DFT results

Compound; Space group; System; Functional; Remark; Result; measured
ordered Mg0.5Hg0.25Zn0.25O; Amm2; -; MACE-MPA-0 (machine-learned potential); without LO-TO splitting; ω_max(Γ) 555 cm-1; -
perovskite barium stannate; -; -; DFT-PBE; doubtful: it includes the strain energy of another functional's geometry; total energy with respect to the Imma structure 0.01 meV atom⁻¹; -
ordered AuCl0.5I0.5; R-3m; -; DFT-PBEsol; -; E_form 0.12 eV/atom; -
ZrSiS; P4/nmm; -2.4% biaxial strain in the (001) plane; DFT-PBE; -; lowest optical-branch frequency at the BZ center (negative for an imaginary mode) 130.5 cm-1; -
ZrSnSe4; P-4m2; under 2 GPa; DFT (LDA); -; D(E) averaged from about 0.2 eV below to about 0.2 eV above EF 0.193 states/eV per atom; -
hcp zinc; -; +2% uniaxial deformation along [0001]; DFT-PBEsol; -; ⟨ε⊥⟩ -0.172 %; -
wurtzite indium phosphide; P6_3mc; -; DFT-PBE; -; "density ρ 4.578 g/cc; avg. NN distance rNN 2.578 Å; lattice constant a 4.206 Å; length of lattice vector c 6.901 Å; shortest interatomic distance involving In 2.578 Å"; "InP (F-43m): density 4.81 g/cm³; InP (P63mc): a = 4.142, c = 6.801 Å (nanostructure, X-ray diffraction)"
ordered In2S1.5Te1.5; C2/m; -; PBE+D3(BJ); -; E_form -0.40 eV/atom; -
BaAl2ZrO6; P4/mmm; under 10 GPa; MS2; -; calculated direct gap Eg,dir 2.463 eV; -
Al2InAs; P6_3/mmc; under 2 GPa; DFT-PBEsol; -; volume 20.6 Å^3/atom; -
Ru2Co2PdNi3; Pmm2; in the unit cell of Fe2Co2PdNi3; WC; -; net magnetic moment μ 0.57 Bohr magnetons per atom; -
TiTaSi2; R-3m; -; DFT (r2SCAN); -; volume 16.6 Å^3/atom; -
VNiGe2Si2; F222; -; DFT (r2SCAN); -; D(E) averaged from about 0.2 eV below to about 0.2 eV above EF 0.719 states/eV per atom; -
monoclinic Ba2BiTaO6; -; -; MACE-MPA-0 (machine-learned potential); -; volume 16.3 Å^3/atom; -
PtNi3Si4; Cmc2_1; +1.6% [010] uniaxial strain, lateral dimensions fixed; WC; -; "D(E) averaged from about 0.4 eV below to about 0.4 eV above EF 0.302 states/eV per atom; strain energy Es 2.954 meV atom⁻¹; σ_uniaxial (tensile > 0) 4.116 GPa"; -
SrFe2ZrO6; Imm2; ε_biax = -0.5% in the (001) plane; DFT-PBEsol; -; "D(E) averaged from about 0.2 eV below to about 0.2 eV above EF 0.528 states/eV per atom; spin polarization P close to the Fermi level -76.42 %; max. atomic spin moment ms 2.595 μB; strain energy Es 0.515 meV atom⁻¹; mean in-plane stress (negative in compression) -1.254 GPa"; -